SevenNet-0 (machine-learned potential) run on LiNbS2 (space group P-3m1) finished: shear modulus (VRH average) = 30.09 GPa, aggregate Young's modulus Y (VRH) = 78.24 GPa, ω_max(Γ) of the simulation cell = 381.1 cm-1, E − E(P63/mmc ordering) = 286.2 meV atom⁻¹, Hill-averaged Poisson ratio = 0.300, polycrystalline longitudinal elastic wave velocity vl = 4.960 km s⁻¹
PBE+U run on cubic zinc selenide finished: calculated direct band gap = 1.213 eV [experimental value: band gap = 2.7 eV (zincblende, 298 K)]
DFT-PBEsol run on KLaZr2O6 (space group Pmm2) finished: longest K bond length in the first coordination shell = 3.552 Å
DFT-PBEsol run on TaVO5 (space group P2/m), at 2.5 GPa finished: cell volume per atom = 12 Å3/atom [experimental value: TaVO5 (Pnma) at ambient pressure: volume = 16.19 Å³/atom (diffraction)]
DFT (LDA) run on TaGa3 (space group I4/mmm), +2% biaxial strain in the (001) plane finished: cell volume per atom = 15 Å3/atom [experimental value: unstrained TaGa3 (I4/mmm): volume = 16.05 Å³/atom (diffraction)]
DFT-PBEsol run on B2 NiAl (space group Pm-3m), -1% uniaxial strain along [111] finished: D(E) averaged from about 0.2 eV below to about 0.2 eV above EF = 0.404 states/eV per atom, ⟨vF⟩ = 7.489 10⁵ m/s, E(ε) − E(0) = 1.199 meV atom⁻¹, σ_uniaxial (tensile > 0) = -3.234 GPa
DFT-PBE run on In2AlP3 (space group P3m1) finished: a = 4.101 Å, cell parameter along the c axis = 10.06 Å, density ρ = 3.960 g/cc, avg. NN distance rNN = 2.473 Å
r2SCANh run on Sc2InAlO6 (space group R3) finished: calculated band gap = 5.2 eV
DFT (r2SCAN) run on GaAlNP (space group Pmc21) finished: me* = 0.23 m_e
PBE+D3(BJ) run on TaMoS2Se2 (space group P3m1) finished: D(E) averaged from about 0.2 eV below to about 0.2 eV above EF = 0.434 states/eV per atom
DFT-PBEsol run on Hf6AlSiC4 (space group P-6m2) finished: cell volume per atom = 15 Å3/atom
DFT (r2SCAN) run on LiCd (space group Pm-3m), at 1 GPa finished: single-crystal elastic constant C44 = 40.58 GPa, Hill-averaged Poisson ratio = 0.266
DFT-PBE run on lutetium tantalate (LuTaO4) (space group P2/c), -0.75% uniaxial strain along [100] (remark: doubtful: this method may have relaxed the cell to another structure than the given one) finished: longest O bond length in the first coordination shell = 2.183 Å
DFT-PBE run on HoCr2Mn4Sn6 (space group Cmm2) finished: cell volume per atom = 18 Å3/atom
rev-vdW-DF2 run on BePbSTe (space group R3m), -2.4% uniaxial strain along [11-20] finished: average lateral strain = 1.064 %
SevenNet-l3i5 (machine-learned potential) run on Mg2SSe (space group P63mc) finished: cell volume per atom = 25 Å3/atom